{"formula": "MnRu2Sb", "sg": "R-3m", "xc": "N12", "D(E) averaged from about 0.4 eV below to about 0.4 eV above E_F [states/eV per atom]": 0.609, "highest spin moment of any atom [μ_B]": 3.381, "expt.": "MnRu2Sb (Fm-3m): ordered moment 4.4 μB (for Mn, neutron diffraction)"}
{"formula": "Y4O", "sg": "Pm-3m", "xc": "LDA (VWN)", "D(E) averaged from about 0.4 eV below to about 0.4 eV above E_F [states/eV per atom]": 1.163}
{"formula": "Al3GaN3As", "sg": "Cm", "xc": "AM05", "D(E) averaged from about 0.4 eV below to about 0.4 eV above E_F [states/eV per atom]": 0.043}
{"formula": "MnSn4", "sg": "Fmmm", "xc": "optPBE-vdW", "D(E) averaged from about 0.4 eV below to about 0.4 eV above E_F [states/eV per atom]": 0.602, "highest spin moment of any atom [μ_B]": 2.824}
{"formula": "Ta4NbBi", "sg": "Amm2", "xc": "DFT (r2SCAN)", "D(E) averaged from about 0.4 eV below to about 0.4 eV above E_F [states/eV per atom]": 0.660, "Γ-point frequency of the computational cell's topmost phonon branch [cm⁻¹]": 213.4, "enthalpy of mixing ΔH_mix from the Cmmm end members Nb5Bi and Ta5Bi [meV per atom]": 6.722}
{"formula": "Nb3WMo6", "sg": "Amm2", "xc": "DFT (r2SCAN)", "D(E) averaged from about 0.4 eV below to about 0.4 eV above E_F [states/eV per atom]": 0.457, "Γ-point frequency of the computational cell's topmost phonon branch [cm⁻¹]": 265.8}
{"formula": "Ru3HgSiGe", "sg": "I4/mmm", "xc": "DFT-PBEsol", "D(E) averaged from about 0.4 eV below to about 0.4 eV above E_F [states/eV per atom]": 0.644, "isotropic shear modulus μ (Hill approximation) [GPa]": 79.59, "Young's modulus (Voigt–Reuss–Hill average) [GPa]": 212.4, "C11 [GPa]": 338.4, "C12 [GPa]": 177.0, "C13 [GPa]": 151.5}
{"formula": "GaBAsSb", "sg": "P3m1", "xc": "BLYP+SOC", "remark": "doubtful", "D(E) averaged from about 0.4 eV below to about 0.4 eV above E_F [states/eV per atom]": 0.120}
{"formula": "IrInO4", "sg": "I41md", "case": "at the lattice parameters of IrAlO4", "xc": "DFT (r2SCAN)", "D(E) averaged from about 0.4 eV below to about 0.4 eV above E_F [states/eV per atom]": 0.421}
{"formula": "NiCuZnAl", "sg": "Cmm2", "xc": "WC", "D(E) averaged from about 0.4 eV below to about 0.4 eV above E_F [states/eV per atom]": 0.359}
{"formula": "VWN2", "sg": "P-62m", "xc": "hybrid DFT (HSE06)", "D(E) averaged from about 0.4 eV below to about 0.4 eV above E_F [states/eV per atom]": 0.387}
{"formula": "Sc2MoAl2Ga", "sg": "C2/m", "xc": "DFT (r2SCAN)", "D(E) averaged from about 0.4 eV below to about 0.4 eV above E_F [states/eV per atom]": 0.654, "Γ-point frequency of the computational cell's topmost phonon branch [cm⁻¹]": 427.6, "enthalpy of mixing ΔH_mix from the R-3m end members Sc2MoAl3 and Sc2MoGa3 [meV per atom]": -7.756}
{"formula": "MnAu7", "sg": "I4/mmm", "xc": "DFT (r2SCAN)", "D(E) averaged from about 0.4 eV below to about 0.4 eV above E_F [states/eV per atom]": 0.317, "Γ-point frequency of the computational cell's topmost phonon branch [cm⁻¹]": 151.7, "highest spin moment of any atom [μ_B]": 4.511}
{"formula": "TiTaO4", "sg": "I41md", "xc": "AM05", "D(E) averaged from about 0.4 eV below to about 0.4 eV above E_F [states/eV per atom]": 0.497, "spin polarization near the Fermi level [%]": 53.62, "highest spin moment of any atom [μ_B]": 0.510}
{"formula": "Nb2RuZn", "sg": "P4/mmm", "xc": "DFT-PBEsol", "D(E) averaged from about 0.4 eV below to about 0.4 eV above E_F [states/eV per atom]": 0.767, "Γ-point frequency of the computational cell's topmost phonon branch [cm⁻¹]": 231.7}
{"formula": "NbWIrO9", "sg": "P3m1", "xc": "vdW-DF2", "D(E) averaged from about 0.4 eV below to about 0.4 eV above E_F [states/eV per atom]": 0.380}
{"formula": "PdCu", "sg": "R-3m", "xc": "r²SCAN+rVV10", "D(E) averaged from about 0.4 eV below to about 0.4 eV above E_F [states/eV per atom]": 0.521}
{"formula": "MnIn2", "sg": "P4/mmm", "xc": "AM05", "D(E) averaged from about 0.4 eV below to about 0.4 eV above E_F [states/eV per atom]": 0.754, "spin polarization near the Fermi level [%]": -28.26, "highest spin moment of any atom [μ_B]": 3.038}
{"formula": "Rh5PtAu2Zn4", "sg": "I4/mmm", "xc": "r²SCAN+SOC", "D(E) averaged from about 0.4 eV below to about 0.4 eV above E_F [states/eV per atom]": 0.901, "enthalpy of mixing ΔH_mix from the P4/mmm end members Pt3AuZn2 and Rh3AuZn2 [meV per atom]": -4.447}
{"formula": "TiTa2V3N6", "sg": "P3m1", "case": "at the lattice parameters of TiTa2Nb3N6", "xc": "DFT (r2SCAN)", "D(E) averaged from about 0.4 eV below to about 0.4 eV above E_F [states/eV per atom]": 0.231, "spin polarization near the Fermi level [%]": -26.83, "highest spin moment of any atom [μ_B]": 0.578}
{"formula": "CoNi5Al2", "sg": "I4/mmm", "xc": "optB88-vdW", "D(E) averaged from about 0.4 eV below to about 0.4 eV above E_F [states/eV per atom]": 1.049, "spin polarization near the Fermi level [%]": -42.40, "highest spin moment of any atom [μ_B]": 1.145}
{"formula": "V4CrFe3", "sg": "C2", "xc": "DFT (r2SCAN)", "D(E) averaged from about 0.4 eV below to about 0.4 eV above E_F [states/eV per atom]": 0.955, "Γ-point frequency of the computational cell's topmost phonon branch [cm⁻¹]": 345.0}
{"formula": "Hf2MoTl", "sg": "Cmmm", "xc": "HSE03", "D(E) averaged from about 0.4 eV below to about 0.4 eV above E_F [states/eV per atom]": 0.436}
{"formula": "Ge", "sg": "R-3m", "xc": "DFT (r2SCAN)", "remark": "doubtful", "D(E) averaged from about 0.4 eV below to about 0.4 eV above E_F [states/eV per atom]": 0.536, "Γ-point frequency of the computational cell's topmost phonon branch [cm⁻¹]": 171.4}